Simulation summary

Ti4Al2CN in P-3m1 by MACE-MPA-0 (machine-learned potential) -> formation energy -0.97 eV/atom
Nb2CN in C2/m, (010)-oriented surface, 4.7 Å film by PBE -> mean distance to the nearest neighbour 2.141 Å, distance between the film's outermost nuclei 3.214 Å, shortest distance between two atoms 2.092 Å
In6AsSb5 in P3m1 by PBEsol -> bulk modulus 44 GPa
MnCo in P-6m2, (11-20)-oriented surface, 4.9 Å film by PBEsol (remark: doubtful) -> work function 4.28 eV
orthorhombic GeSe, ultrathin sheet, 4 layers by HSE06@PBE -> electron affinity 3.51 eV [experiment: GeSe (Pnma): electron affinity = 4.27 eV (ionisation energy less the band gap)]
CdZn4S5 in R3m, (11-20) surface, 7.7 Å film by B3LYP+D4 -> ionization potential 6.86 eV
AlPO4 in P21, (001)-oriented surface, 9.0 Å film by PBE -> electron affinity 4.07 eV
GaF3 in Pm-3m by PBEsol -> volume 14.0 Å³/atom [experiment: GaF3 (R-3c): volume = 11.77 Å³/atom (293 K, diffraction)]